formula & symmetry & case & theory & volume [Å³/atom] & observed \\
\hline
tetragonal ordered In$_{0.5}$Ga$_{0.25}$Al$_{0.25}$Sb & No. 115 & - & PBE+D3 & 32.7 & - \\
InAgO & Pma2 & +0.8% uniaxial strain along [010] & rev-vdW-DF2 & 19.1 & - \\
Te3SeO12 & P4/m & - & PBEsol & 12.4 & - \\
AlGa$_5$P$_6$ & C222, orthorhombic & +2.4% (001) biaxial strain & PET-OMAD-S (machine-learned potential) & 20.6 & - \\
AsB$_3$NP & P3m1, trigonal & - & PET-OMAD-S (machine-learned potential) & 10.4 & - \\
rock-salt cesium fluoride & Fm-3m, cubic & - & MACE-MPA-0 (machine-learned potential) & 28.3 & volume = 27.11 Å³/atom (diffraction) \\
NaCuO & I4/mmm & - & SevenNet-l3i5 (machine-learned potential) & 15.5 & volume = 15.27 Å³/atom (diffraction) \\
Hf3TiO8 & Pm-3m & - & MACE-MPA-0 (machine-learned potential) & 10.5 & - \\
NaSSbTe & Pmm2, orthorhombic & pressure: 2 GPa & CHGNet 0.3.0 (machine-learned potential) & 25.3 & - \\
P$_2$SZn$_4$ & P4/mmm, tetragonal & - & PBE+D3 & 17.7 & - \\
Sb & Pm-3m & - & PBE+D3(BJ) & 28.8 & volume = 31.55 Å³/atom (diffraction) \\
Au$_2$COPb & Amm2, orthorhombic & - & PBEsol & 16.9 & - \\